Relaxed structures from a DFT study of Y on Si's site in Si3N4 (P31c)

They can include metastable forms and reference structures, such as a clean host or a free molecule. Learned potentials proposed many of the starting structures, and made any amorphous part.

A periodic cell (N48Si35Y, charge -2, atomic moments summing to 0.5 μB), relaxed in r2SCAN with forces of up to 0.22 eV/Å left:
84
Lattice="3.8763 -6.7139 5.6197 -7.7525 0 5.6197 -3.8763 -6.7139 -5.6197" pbc="T T T"
N -3.865 -6.773 -3.97
N -2.691 -8.897 -2.607
N -6.347 -6.706 -2.56
N -2.542 -4.66 -2.616
N -5.053 -9.34 -1.311
N -8.778 -6.364 -1.251
N -1.146 -2.666 -1.272
Si -3.599 -8.388 -1.173
N -3.903 -6.664 -1.207
N -1.017 -6.374 -1.249
Si -2.554 -5.585 -1.166
Si -5.529 -6.105 -1.143
N -5.728 -4.391 -1.116
Y -1.301 -10.217 -0.115
Si -6.172 -9.589 -0.007
Si -7.964 -7.241 0.004
Si -0.173 -7.214 0.019
Si -2.319 -2.891 -0.006
Si -5.26 -3.249 0.051
N -6.325 -6.737 0.249
N -2.687 -4.575 0.223
N -2.851 -8.716 0.262
N -8.768 -7.045 1.547
N -1.051 -7.031 1.529
N -1.708 -2.317 1.527
N -5.607 -9.02 1.553
Si -10.304 -7.866 1.641
Si -2.599 -7.82 1.635
N -5.017 -4.055 1.558
Si 0.279 -11.774 1.676
Si -5.514 -7.285 1.678
N -3.908 -6.67 1.707
Si -3.573 -4.998 1.658
Si -1.641 -0.572 1.653
N -1.067 -10.863 1.95
N -0.062 -4.529 2.396
N -3.863 -11.171 2.5
N -7.726 -4.489 2.471
Si 1.515 -3.868 2.598
Si -4.096 -12.851 2.825
Si -5.218 -10.153 2.816
Si -7.98 -6.166 2.833
Si -0.213 -6.232 2.821
Si -6.177 -3.823 2.791
Si -9.082 -3.46 2.791
Si -1.363 -3.46 2.788
Si -2.307 -10.503 2.933
N -6.498 -11.309 3.025
N -2.654 -4.587 3.046
N -6.537 -2.147 3.023
N -2.669 -8.803 3.062
N 1.335 -6.94 3.096
N -6.332 -6.686 3.068
N 2.28 -4.675 3.786
N -5.543 -4.379 4.296
N -4.959 -9.371 4.35
N -1.042 -6.392 4.361
Si -7.43 -1.739 4.449
Si -6.471 -12.303 4.462
Si -3.553 -8.387 4.471
N -3.884 -6.691 4.495
Si 2.288 -6.184 4.456
Si -5.509 -6.103 4.491
Si -2.565 -5.573 4.469
N -7.515 -8.75 5.163
N -3.847 -2.193 5.233
N -0.024 -8.961 5.313
Si -5.184 -3.228 5.521
Si -6.134 -9.567 5.61
Si -0.238 -7.269 5.632
N -6.605 -11.247 5.831
N -2.658 -4.559 5.85
N -6.484 -2.128 5.82
N -2.629 -8.771 5.87
N 1.391 -6.757 5.856
N -6.314 -6.569 5.933
N -5.016 -4.024 7.005
N -5.486 -9.035 7.136
N -1.038 -6.999 7.176
Si -2.579 -7.795 7.294
Si -5.529 -7.297 7.303
N -3.899 -6.682 7.301
Si -3.601 -4.974 7.278
N -3.833 -6.79 10.053

A periodic cell (N48Si35Y, charge -5), relaxed in r2SCAN with forces of up to 0.26 eV/Å left:
84
Lattice="3.8763 -6.7139 5.6197 -7.7525 0 5.6197 -3.8763 -6.7139 -5.6197" pbc="T T T"
N -3.889 -6.708 -3.92
N -2.64 -4.595 -2.668
N -2.682 -8.848 -2.584
N -6.297 -6.735 -2.442
N -1.588 -11.305 -1.473
N -1.034 -6.322 -1.289
N -1.044 -2.968 -1.335
N -4.967 -9.41 -1.193
Si -3.527 -8.331 -1.152
N -3.865 -6.63 -1.15
N -8.715 -6.305 -1.243
Si -2.555 -5.482 -1.177
Si -5.486 -6.08 -1.1
N -5.57 -4.33 -1.141
N -1.457 -1.008 -0.177
Si -6.203 -9.574 0.014
Si -0.227 -7.283 -0.04
Si -7.965 -7.207 0.011
Si -2.206 -2.693 -0.012
Si -5.162 -3.135 0.071
Y -3.033 -11.045 0.184
N -2.711 -4.482 0.205
N -2.792 -8.742 0.267
N -6.316 -6.706 0.282
N -8.779 -7.044 1.546
N -1.057 -6.983 1.504
Si 0.235 -11.727 1.598
N -5.571 -9.004 1.551
Si -2.563 -7.815 1.623
Si -3.549 -4.939 1.638
N -5.009 -4.002 1.581
Si -1.727 -0.629 1.577
N -1.267 -10.973 1.669
Si -10.357 -7.82 1.652
Si -5.484 -7.258 1.682
N -3.882 -6.647 1.699
N -1.731 -2.403 1.691
N -7.715 -4.516 2.343
N -3.829 -11.153 2.52
N 0.022 -4.514 2.554
Si -9.083 -3.499 2.709
Si -4.018 -12.91 2.821
Si -5.212 -10.123 2.835
Si -7.976 -6.158 2.802
Si -0.229 -6.224 2.833
Si -6.219 -3.756 2.796
Si 1.628 -3.837 2.826
Si -2.228 -10.492 2.935
N 1.348 -6.887 2.944
Si -1.332 -3.494 2.866
N -6.479 -11.25 2.988
N -6.332 -6.683 3.05
N -2.647 -8.803 3.066
N -2.649 -4.6 3.063
N -6.61 -2.107 3.051
N -1.091 -6.413 4.349
N -5.589 -4.353 4.323
Si -6.422 -12.253 4.415
N -4.99 -9.353 4.353
Si 2.221 -6.332 4.363
Si -3.557 -8.393 4.492
N -3.922 -6.696 4.469
Si -5.538 -6.087 4.467
Si -2.579 -5.613 4.453
Si -7.666 -1.632 4.558
N -7.669 -8.819 5.132
N -3.877 -2.188 5.282
N 0.04 -8.82 5.363
Si -6.291 -9.579 5.567
Si -5.271 -3.203 5.587
Si 0.062 -7.063 5.747
N -6.557 -11.284 5.825
N -2.66 -4.553 5.837
N -6.536 -2.076 5.839
N -2.635 -8.772 5.882
N -6.36 -6.599 5.854
N -5.529 -9.043 7.076
N -5.025 -4.02 7.098
Si -5.536 -7.311 7.189
N -1.104 -6.917 7.209
N -3.928 -6.666 7.195
Si -2.592 -7.775 7.319
Si -3.585 -4.979 7.269
N -3.741 -6.65 9.814

A periodic cell (N48Si35Y, charge -4, atomic moments summing to 0.5 μB), relaxed in r2SCAN with forces of up to 0.19 eV/Å left:
84
Lattice="3.8763 -6.7139 5.6197 -7.7525 0 5.6197 -3.8763 -6.7139 -5.6197" pbc="T T T"
N -3.675 -6.832 -4.013
Si -5.434 -6.962 -3.944
N -2.626 -8.915 -2.58
N -2.575 -4.598 -2.567
N -6.444 -6.88 -2.457
N -5.016 -9.338 -1.29
N -1.027 -6.355 -1.255
N -1.145 -2.634 -1.257
Si -3.575 -8.352 -1.199
N -3.917 -6.635 -1.248
N -8.808 -6.412 -1.246
Si -5.547 -6.065 -1.205
N -5.639 -4.342 -1.244
Si -2.57 -5.559 -1.145
Si -6.128 -9.584 0.012
Si -7.924 -7.252 -0.011
Si -0.215 -7.223 0.018
Si -5.275 -3.25 -0.007
Si -2.304 -2.816 0.055
Y -1.323 -10.194 0.199
N -2.809 -8.597 0.217
N -6.307 -6.69 0.244
N -2.667 -4.534 0.239
N -1.075 -6.992 1.533
N -5.037 -4.046 1.535
N -1.668 -2.232 1.547
N -5.583 -9.003 1.57
Si -10.208 -7.928 1.649
N -8.684 -7.086 1.556
Si 0.306 -11.776 1.715
Si -2.599 -7.862 1.687
Si -5.491 -7.257 1.667
N -3.902 -6.633 1.71
Si -3.568 -4.975 1.654
N -1.383 -11.885 1.829
N -0.035 -4.501 2.439
N -3.851 -11.176 2.521
N -7.739 -4.474 2.497
Si -2.15 -10.437 2.678
Si 1.559 -3.892 2.745
Si -4.085 -12.853 2.849
Si -7.966 -6.166 2.837
Si -0.246 -6.195 2.801
Si -6.176 -3.808 2.79
Si -9.097 -3.433 2.816
Si -1.352 -3.395 2.773
Si -5.165 -10.145 2.851
N -6.486 -11.313 3.028
N 1.313 -6.922 3
N -2.643 -4.556 3.046
N -6.536 -2.132 3.038
N -2.853 -8.724 3.122
N -6.32 -6.665 3.066
N 2.227 -4.681 4.025
Si 2.215 -6.291 4.34
N -5.535 -4.367 4.302
N -5.028 -9.379 4.411
N -1.043 -6.386 4.356
Si -6.473 -12.319 4.451
Si -3.636 -8.374 4.526
Si -5.516 -6.087 4.488
Si -2.567 -5.561 4.462
Si -7.417 -1.735 4.482
N -3.906 -6.648 4.558
N -7.569 -8.758 5.174
N -0.035 -8.951 5.327
N -3.821 -2.223 5.28
Si -6.215 -9.605 5.648
Si -0.232 -7.267 5.63
Si -5.155 -3.265 5.57
N -6.599 -11.306 5.82
N 1.418 -6.835 5.754
N -6.441 -2.165 5.817
N -2.652 -8.781 5.885
N -6.339 -6.574 5.904
N -2.642 -4.554 5.855
N -5.476 -9.037 7.132
N -5.012 -4.068 7.082
Si -5.526 -7.306 7.24
N -1.041 -6.986 7.167
Si -2.565 -7.8 7.293
N -3.896 -6.688 7.309
Si -3.561 -4.985 7.282
N -3.874 -6.783 10.06

A periodic cell (N48Si35Y, charge -3), relaxed in r2SCAN with forces of up to 0.13 eV/Å left:
84
Lattice="3.8763 -6.7139 5.6197 -7.7525 0 5.6197 -3.8763 -6.7139 -5.6197" pbc="T T T"
N -3.734 -6.742 -3.98
Si -5.106 -7.587 -3.256
N -2.548 -8.942 -2.621
N -2.549 -4.562 -2.601
N -6.335 -6.624 -2.488
Si -3.825 -8.284 -1.436
N -8.781 -6.367 -1.273
N -1.023 -6.325 -1.281
N -1.128 -2.619 -1.263
N -3.913 -6.454 -1.12
Si -5.533 -5.98 -1.085
Si -2.542 -5.491 -1.143
N -5.746 -4.282 -1.143
Y -1.522 -10.117 -0.147
Si -6.147 -9.681 0.008
Si -7.938 -7.247 -0.031
Si -0.213 -7.211 -0.025
Si -5.237 -3.171 0.033
Si -2.295 -2.796 0.045
N -2.955 -8.551 0.088
N -2.638 -4.495 0.249
N -6.331 -6.691 0.257
Si -2.673 -7.784 1.528
N -8.704 -7.035 1.522
N -1.096 -7.029 1.478
N -5.017 -4.015 1.53
N -5.627 -9.024 1.553
Si -10.207 -7.877 1.643
Si -3.579 -4.974 1.629
N -1.701 -2.368 1.605
Si 0.313 -11.752 1.704
Si -5.533 -7.283 1.661
N -3.952 -6.633 1.708
N -1.112 -10.905 1.836
N -0.026 -4.582 2.378
N -3.878 -11.159 2.47
N -7.722 -4.455 2.464
Si 1.55 -3.914 2.624
Si -4.064 -12.848 2.798
Si -5.235 -10.157 2.807
Si -0.251 -6.267 2.782
Si -7.97 -6.137 2.811
Si -6.169 -3.794 2.773
Si -1.351 -3.567 2.82
Si -9.067 -3.409 2.794
Si -2.319 -10.495 2.879
N -6.512 -11.317 3.013
N -2.712 -8.793 2.974
N 1.304 -6.98 2.984
N -2.669 -4.65 3.031
N -6.533 -2.12 3.009
N -6.344 -6.683 3.052
N 2.317 -4.731 3.842
N -4.992 -9.379 4.342
N -1.066 -6.428 4.325
Si 2.203 -6.314 4.345
N -5.535 -4.374 4.273
Si -6.483 -12.309 4.446
Si -3.567 -8.401 4.429
N -1.103 -2.948 4.418
N -3.909 -6.714 4.478
Si -5.515 -6.103 4.455
Si -2.576 -5.614 4.457
Si -7.406 -1.71 4.457
N -7.597 -8.78 5.171
N -3.805 -2.216 5.235
N 0.001 -8.899 5.326
Si -5.158 -3.243 5.517
Si -6.194 -9.584 5.585
Si -0.149 -7.185 5.627
N -6.653 -11.263 5.813
N -2.636 -8.741 5.84
N 1.422 -6.657 5.774
N -6.429 -2.109 5.796
N -6.336 -6.595 5.87
N -2.704 -4.625 5.858
N -5.031 -4.078 6.991
N -5.491 -9.049 7.088
Si -5.535 -7.32 7.219
N -1.023 -6.982 7.158
Si -2.561 -7.777 7.267
N -3.915 -6.706 7.292
Si -3.619 -5.008 7.279
N -3.86 -6.772 10.053

A periodic cell (N48Si35Y, charge -2, atomic moments summing to 0.4 μB), relaxed in r2SCAN with forces of up to 0.32 eV/Å left:
84
Lattice="3.8763 -6.7139 5.6197 -7.7525 0 5.6197 -3.8763 -6.7139 -5.6197" pbc="T T T"
N -3.772 -6.723 -4.027
N -2.586 -8.923 -2.593
N -2.552 -4.582 -2.607
N -6.371 -6.669 -2.541
N -5.06 -9.455 -1.274
Si -3.731 -8.315 -1.345
N -8.798 -6.362 -1.252
N -1.019 -6.331 -1.274
N -1.136 -2.638 -1.284
N -3.917 -6.564 -1.208
Si -2.557 -5.545 -1.171
N -5.712 -4.344 -1.162
Si -5.543 -6.061 -1.145
Y -1.394 -10.062 -0.145
Si -6.176 -9.623 0.002
Si -7.962 -7.244 -0.005
Si -0.178 -7.163 -0.006
Si -5.242 -3.221 0.027
Si -2.313 -2.882 -0.015
N -2.929 -8.591 0.15
N -6.337 -6.706 0.241
N -2.678 -4.558 0.219
N -5.622 -9.013 1.549
N -8.739 -7.034 1.544
N -1.073 -7.019 1.498
N -5.013 -4.03 1.541
N -1.713 -2.379 1.516
Si -2.645 -7.786 1.573
Si -3.574 -4.982 1.644
Si 0.324 -11.741 1.693
Si -10.26 -7.871 1.652
Si -5.529 -7.276 1.658
N -3.938 -6.644 1.702
N -1.129 -10.945 1.821
Si -1.504 -0.676 1.831
N -0.036 -4.546 2.408
N -3.888 -11.163 2.473
N -7.715 -4.467 2.462
Si 1.541 -3.906 2.666
Si -4.103 -12.842 2.822
Si -5.235 -10.147 2.802
Si -0.243 -6.236 2.805
Si -7.963 -6.147 2.818
Si -6.161 -3.806 2.789
Si -1.358 -3.487 2.792
Si -9.059 -3.428 2.781
Si -2.322 -10.515 2.879
N -6.514 -11.308 3.022
N -2.673 -8.805 2.996
N 1.307 -6.977 3.035
N -2.641 -4.628 3.033
N -6.532 -2.13 3.022
N -6.328 -6.677 3.059
N 2.236 -4.741 3.926
N -4.962 -9.37 4.333
N -5.531 -4.372 4.297
Si -3.54 -8.396 4.435
N -1.01 -6.397 4.375
Si 2.221 -6.332 4.385
Si -6.488 -12.297 4.456
N -3.876 -6.704 4.482
Si -5.493 -6.097 4.468
Si -2.548 -5.592 4.465
Si -7.413 -1.729 4.461
N -7.514 -8.707 5.148
N -0.007 -8.934 5.297
N -3.85 -2.209 5.262
Si -6.144 -9.557 5.581
Si -5.185 -3.248 5.557
Si -0.171 -7.246 5.66
N -6.658 -11.225 5.804
N -2.626 -8.767 5.847
N -6.473 -2.13 5.826
N 1.492 -6.792 5.893
N -6.308 -6.554 5.911
N -2.682 -4.588 5.851
N -5.024 -4.072 7.045
N -5.48 -9.036 7.101
N -1.028 -6.997 7.171
Si -2.565 -7.8 7.274
Si -5.521 -7.307 7.254
N -3.897 -6.699 7.302
Si -3.595 -4.999 7.272
N -3.86 -6.778 10.063

A periodic cell (N48Si35Y, charge -5), relaxed in r2SCAN with forces of up to 0.18 eV/Å left:
84
Lattice="3.8763 -6.7139 5.6197 -7.7525 0 5.6197 -3.8763 -6.7139 -5.6197" pbc="T T T"
N -3.763 -6.784 -3.888
Si -5.075 -7.637 -3.076
N -2.494 -9.04 -2.716
N -2.578 -4.552 -2.597
N -6.344 -6.586 -2.472
N -8.806 -6.36 -1.292
N -1.043 -6.343 -1.286
N -1.113 -2.624 -1.243
N -3.982 -6.358 -1.068
Si -2.566 -5.495 -1.143
Si -4.248 -8.25 -1.03
Si -5.593 -5.928 -1.026
Y -1.811 -10.214 -0.217
Si -5.946 -9.493 -0.069
Si -0.262 -7.291 -0.045
Si -7.964 -7.204 -0.018
Si -5.207 -3.132 0.027
N -2.941 -8.475 0.123
Si -2.246 -2.798 0.099
N -2.612 -4.484 0.254
N -6.473 -6.447 0.358
N -1.094 -7.065 1.483
N -8.75 -7.015 1.524
N -5.005 -3.988 1.518
N -5.673 -9.022 1.643
Si -2.679 -7.757 1.573
Si -5.556 -7.284 1.586
Si -3.57 -4.963 1.625
Si 0.269 -11.776 1.712
Si -10.213 -7.931 1.677
N -3.973 -6.611 1.719
N -1.628 -2.376 1.665
N -1.138 -10.878 1.796
N 0.049 -4.681 2.221
N -3.887 -11.129 2.491
N -7.735 -4.453 2.488
Si 1.601 -3.941 2.517
Si -4.068 -12.824 2.802
Si -5.265 -10.143 2.846
Si -0.227 -6.308 2.751
Si -7.975 -6.15 2.804
Si -6.172 -3.799 2.755
Si -1.2 -3.658 2.82
Si -9.084 -3.416 2.808
Si -2.32 -10.465 2.874
N -6.511 -11.335 3.009
N -2.731 -8.772 3.001
N 1.321 -7.035 2.966
N -6.35 -6.687 3.042
N -2.618 -4.653 2.99
N -6.535 -2.12 2.985
N 2.395 -4.762 3.726
N -5.511 -4.368 4.241
N -1.071 -6.464 4.284
Si 2.217 -6.31 4.285
Si -6.503 -12.318 4.439
N -5.017 -9.376 4.393
Si -3.588 -8.38 4.448
Si -5.516 -6.106 4.433
N -0.823 -3.367 4.443
N -1.865 -10.93 4.465
N -3.897 -6.684 4.482
Si -2.541 -5.557 4.458
Si -7.382 -1.723 4.454
N -7.716 -8.894 5.218
N -3.74 -2.157 5.192
N 0.056 -8.863 5.375
Si -5.069 -3.215 5.465
Si -6.262 -9.621 5.604
Si -0.135 -7.134 5.608
N 1.389 -6.499 5.713
N -6.651 -11.318 5.833
N -2.614 -8.715 5.836
N -6.351 -6.68 5.821
N -2.652 -4.559 5.835
N -6.369 -2.091 5.753
N -4.991 -4.123 6.888
N -5.505 -9.073 7.09
N -1.013 -6.954 7.148
Si -5.524 -7.34 7.186
Si -3.571 -4.99 7.218
Si -2.548 -7.76 7.261
N -3.905 -6.703 7.273
N -3.864 -6.796 10.058

A periodic cell (N48Si35Y, charge -4, atomic moments summing to 0.4 μB), relaxed in r2SCAN with forces of up to 0.14 eV/Å left:
84
Lattice="3.8763 -6.7139 5.6197 -7.7525 0 5.6197 -3.8763 -6.7139 -5.6197" pbc="T T T"
N -3.768 -6.767 -3.931
Si -5.122 -7.621 -3.166
N -2.597 -8.969 -2.625
N -2.553 -4.559 -2.606
N -6.351 -6.606 -2.475
Si -4 -8.325 -1.286
N -8.8 -6.354 -1.276
N -1.024 -6.328 -1.278
N -1.121 -2.62 -1.253
N -3.919 -6.429 -1.113
Si -5.542 -5.987 -1.05
Si -2.547 -5.492 -1.148
N -5.731 -4.269 -1.143
Y -1.603 -10.157 -0.17
Si -6.021 -9.575 -0.069
Si -7.951 -7.216 -0.019
Si -0.225 -7.236 -0.031
Si -5.229 -3.159 0.031
N -2.967 -8.563 0.128
Si -2.283 -2.796 0.063
N -2.635 -4.489 0.243
N -6.408 -6.547 0.328
N -1.1 -7.058 1.476
N -8.73 -7.034 1.537
N -5.013 -4.001 1.529
N -5.635 -9.016 1.581
Si -2.682 -7.786 1.55
Si -5.549 -7.278 1.637
Si -3.585 -4.978 1.614
N -1.676 -2.381 1.627
Si 0.289 -11.769 1.714
Si -10.226 -7.897 1.675
N -3.966 -6.631 1.701
N -1.121 -10.894 1.829
N 0.015 -4.647 2.254
N -3.884 -11.142 2.488
N -7.721 -4.452 2.479
Si 1.553 -3.913 2.584
Si -4.073 -12.83 2.806
Si -5.247 -10.142 2.819
Si -0.24 -6.296 2.761
Si -7.969 -6.14 2.813
Si -6.166 -3.788 2.772
Si -1.285 -3.65 2.783
Si -9.069 -3.41 2.8
Si -2.318 -10.488 2.888
N -6.514 -11.313 3.011
N -2.716 -8.787 2.997
N 1.311 -7.014 2.978
N -2.654 -4.671 2.991
N -6.536 -2.112 3.004
N -6.344 -6.683 3.059
N 2.331 -4.743 3.789
N -1.067 -6.443 4.302
Si 2.2 -6.312 4.32
N -5.519 -4.362 4.268
Si -6.498 -12.306 4.441
N -5.001 -9.371 4.364
Si -3.574 -8.385 4.441
N -0.931 -3.264 4.397
N -3.898 -6.694 4.481
Si -5.509 -6.096 4.452
Si -2.556 -5.577 4.455
Si -7.396 -1.709 4.465
N -7.637 -8.818 5.186
N -3.761 -2.17 5.194
N 0.017 -8.882 5.347
Si -5.101 -3.212 5.495
Si -6.216 -9.596 5.594
Si -0.148 -7.16 5.618
N -6.666 -11.282 5.821
N -2.63 -8.729 5.844
N 1.404 -6.594 5.75
N -2.69 -4.567 5.835
N -6.398 -2.092 5.786
N -6.337 -6.623 5.855
N -5.006 -4.05 6.967
N -5.489 -9.055 7.088
Si -5.524 -7.323 7.207
N -1.023 -6.962 7.154
Si -3.596 -4.976 7.245
Si -2.558 -7.761 7.266
N -3.909 -6.686 7.281
N -3.868 -6.776 10.055

A periodic cell (N48Si35Y, charge -2, atomic moments summing to 0.6 μB), relaxed in r2SCAN with forces of up to 0.29 eV/Å left:
84
Lattice="3.8763 -6.7139 5.6197 -7.7525 0 5.6197 -3.8763 -6.7139 -5.6197" pbc="T T T"
N -3.85 -6.705 -4.015
N -2.645 -8.816 -2.625
N -6.331 -6.712 -2.584
N -2.642 -4.562 -2.621
N -1.553 -11.297 -1.474
N -5.002 -9.353 -1.266
N -8.76 -6.373 -1.266
N -1.022 -6.346 -1.287
N -1.135 -2.637 -1.293
Si -3.481 -8.399 -1.157
N -3.868 -6.68 -1.214
Si -5.485 -6.124 -1.172
Si -2.557 -5.562 -1.204
N -5.614 -4.391 -1.186
Si -6.177 -9.56 0.001
Si -0.205 -7.303 -0.04
Si -7.947 -7.237 -0.003
Si -5.223 -3.261 0.037
Si -2.275 -2.898 -0.01
Y -3.176 -10.973 0.081
N -6.298 -6.737 0.217
N -2.661 -4.569 0.212
N -2.788 -8.734 0.296
N -8.746 -7.01 1.523
N -1.025 -6.982 1.513
N -1.664 -2.299 1.519
Si 0.235 -11.671 1.605
N -1.278 -10.983 1.644
N -5.601 -9.008 1.562
Si -10.29 -7.812 1.623
Si -2.538 -7.822 1.639
Si -3.538 -4.997 1.648
N -5.003 -4.062 1.556
Si -1.595 -0.547 1.634
Si -5.481 -7.267 1.656
N -3.87 -6.668 1.704
N -3.865 -11.139 2.514
N -7.736 -4.464 2.479
N 0.052 -4.471 2.5
Si -4.08 -12.851 2.829
Si -5.24 -10.12 2.85
Si -7.961 -6.152 2.816
Si -0.174 -6.173 2.767
Si -6.168 -3.821 2.805
Si 1.653 -3.792 2.849
Si -9.107 -3.433 2.758
Si -1.295 -3.432 2.795
Si -2.242 -10.494 2.884
N -6.472 -11.326 3.019
N 1.391 -6.867 3.006
N -6.305 -6.644 3.028
N -2.595 -4.576 3.025
N -6.508 -2.133 3.018
N -2.611 -8.803 3.078
Si 2.314 -6.223 4.322
N -5.529 -4.37 4.328
N -4.987 -9.341 4.361
N -0.962 -6.333 4.373
Si -2.542 -5.567 4.445
Si -7.405 -1.735 4.442
Si -6.447 -12.284 4.473
Si -3.549 -8.402 4.469
N -3.853 -6.689 4.479
Si -5.495 -6.104 4.469
N -7.658 -8.834 5.122
N 0.018 -8.963 5.307
N -3.862 -2.208 5.268
Si -6.277 -9.57 5.574
Si -0.202 -7.295 5.617
Si -5.2 -3.25 5.606
N -6.535 -11.284 5.843
N 1.445 -6.727 5.799
N -2.613 -4.556 5.845
N -6.481 -2.114 5.827
N -2.595 -8.785 5.856
N -6.319 -6.611 5.867
N -5.521 -9.031 7.098
N -4.99 -4.041 7.119
Si -5.507 -7.31 7.212
N -1.002 -6.992 7.152
Si -2.549 -7.805 7.277
N -3.87 -6.691 7.269
Si -3.557 -4.985 7.27
N -3.817 -6.774 10.05

A periodic cell (N96Si71Y, charge -3), relaxed in r2SCAN with forces of up to 0.32 eV/Å left:
168
Lattice="0 13.4278 0 11.6288 6.7139 0 -3.8763 6.7139 -11.2395" pbc="T T T"
Si 3.672 12.909 -11.228
Si 1.598 17.186 -11.213
Si 2.53 23.653 -11.218
Si 5.478 24.008 -11.219
N 5.325 13.427 -11.058
N 4.796 18.328 -11.128
N -2.772 8.901 -11.05
N 1.257 11.375 -11.007
N -2.441 13.58 -10.953
N 1.149 15.523 -10.994
N -2.596 18.009 -11.017
N 1.408 20.171 -10.972
N 5.128 22.343 -10.976
N 2.73 9.407 -9.694
N -1.678 11.133 -9.721
N 2.859 13.153 -9.698
N -1.159 16.073 -9.7
N 2.146 17.838 -9.677
Si 5.1 19.08 -9.681
N -1.021 19.842 -9.706
N 6.695 19.863 -9.721
N 6.09 24.588 -9.692
Si 1.323 12.344 -9.578
Si -1.642 12.874 -9.594
Si 6.141 12.905 -9.598
N 7.783 13.428 -9.615
Si 0.291 15.134 -9.559
Si 8.05 15.139 -9.556
Si -2.55 19.023 -9.604
Si 2.237 19.581 -9.576
Si 4.189 21.902 -9.58
N -0.01 13.438 -9.548
N 6.605 15.945 -9.466
N 3.823 20.242 -9.496
N 0.021 8.967 -8.758
N 3.867 15.682 -8.705
N 7.732 22.392 -8.746
Si -1.333 10.001 -8.451
Si -2.331 16.333 -8.456
Si -0.224 7.281 -8.427
Si 1.579 9.632 -8.427
Si 3.67 13.989 -8.398
Si 2.522 16.718 -8.411
Si 7.507 20.696 -8.442
Si 6.402 23.455 -8.407
Si 5.449 16.33 -8.342
N -2.565 8.813 -8.219
N 1.209 11.315 -8.202
N -2.478 13.444 -8.204
N 5.308 13.467 -8.217
N 1.237 15.555 -8.19
N -2.682 18.017 -8.217
N 5.059 18.043 -8.245
N 1.406 20.167 -8.184
N 5.118 22.308 -8.192
N -1.689 15.746 -6.954
N -1.02 7.029 -6.892
N 2.179 9.041 -6.898
N -1.161 10.821 -6.919
N 6.6 10.824 -6.866
N 2.835 13.713 -6.892
N 2.727 17.54 -6.883
N 6.713 20.46 -6.902
Si 2.252 7.306 -6.783
Si 0.308 11.741 -6.779
Si 8.057 11.763 -6.778
N -0.012 13.441 -6.768
N 7.751 13.451 -6.81
Si -1.644 14.017 -6.796
Si 1.331 14.546 -6.778
Si 9.07 14.551 -6.787
N 6 15.743 -6.799
Si 4.2 18.464 -6.807
N 3.881 20.166 -6.761
Si 5.189 21.297 -6.783
Si 6.083 13.988 -6.707
N 0.036 17.92 -5.993
N 3.854 11.2 -5.93
N 7.746 17.891 -5.929
Si -1.324 16.896 -5.719
Si -0.193 6.17 -5.634
Si 2.524 10.172 -5.621
Si 5.434 10.602 -5.578
Si 3.726 12.907 -5.591
Si 6.386 16.858 -5.574
Si 1.587 17.248 -5.618
Si 9.324 17.233 -5.646
Si 7.51 19.58 -5.638
N 1.436 6.709 -5.396
N 5.074 8.873 -5.404
N 1.228 11.313 -5.395
N 9.047 11.342 -5.44
N 5.31 13.367 -5.384
N 1.235 15.562 -5.399
N 8.962 15.563 -5.406
N 5.111 18.032 -5.407
N 9.157 20.113 -5.421
N -1.16 16.027 -4.256
N 10.008 17.788 -4.151
N -0.948 6.394 -4.085
N 2.718 9.327 -4.103
N 2.843 13.129 -4.077
N 2.162 17.834 -4.074
N 6.688 19.814 -4.119
Si 2.233 6.139 -3.964
N 3.855 6.705 -3.984
Si 4.183 8.4 -3.998
N 6.025 11.016 -4.015
Si 1.321 12.318 -3.977
Si 9.165 12.276 -3.965
N -0.026 13.421 -3.972
N 7.874 13.417 -3.98
Si 0.29 15.13 -3.993
Si 8.077 15.11 -3.967
N 6.618 16.067 -4.041
Si 5.166 19.019 -3.993
Si 9.984 19.506 -4.022
Si 6.495 12.535 -3.29
N 7.732 8.845 -3.242
N 3.875 15.68 -3.158
N 0.026 8.962 -3.141
Si 9.305 9.519 -2.995
Si 7.524 7.177 -2.83
Si -0.204 7.284 -2.798
Si 1.595 9.604 -2.824
Si 6.394 9.848 -2.792
Si 3.681 13.988 -2.826
Si 5.438 16.331 -2.807
Si 2.523 16.688 -2.813
Si 10.303 16.709 -2.828
N 1.441 6.764 -2.572
N 5.091 8.733 -2.596
N 9.094 11.201 -2.609
N 1.238 11.284 -2.602
N 1.238 15.538 -2.613
N 9.011 15.602 -2.597
N 5.078 18.023 -2.604
N 9.073 19.864 -2.622
N 5.297 13.526 -2.504
N 10.037 8.697 -1.745
Si 7.799 11.849 -1.432
N 2.771 4.041 -1.273
N 6.723 7.014 -1.274
Si 10.002 7.112 -1.315
N 2.223 9.053 -1.292
N 2.845 13.766 -1.27
N 10.61 13.835 -1.274
N 10.499 17.517 -1.277
Si 4.194 5.005 -1.169
N 6.638 10.473 -1.193
Si 0.361 11.687 -1.167
N 0.031 13.355 -1.177
Si 1.284 14.556 -1.175
N 5.981 15.849 -1.229
N 3.863 6.694 -1.143
Si 2.256 7.323 -1.144
Si 5.181 7.809 -1.148
N 7.711 13.659 -1.113
Si 6.094 14.138 -1.09
Si 9.07 14.635 -1.146
N 0.184 4.705 -0.464
N 3.917 11.199 -0.308
N 7.775 17.939 -0.292
Y 10.142 10.115 -0.181
Si 1.563 3.876 -0.029
Si 2.571 10.162 -0.003
Si 3.668 12.892 -0.006
Si 11.433 12.977 -0.005
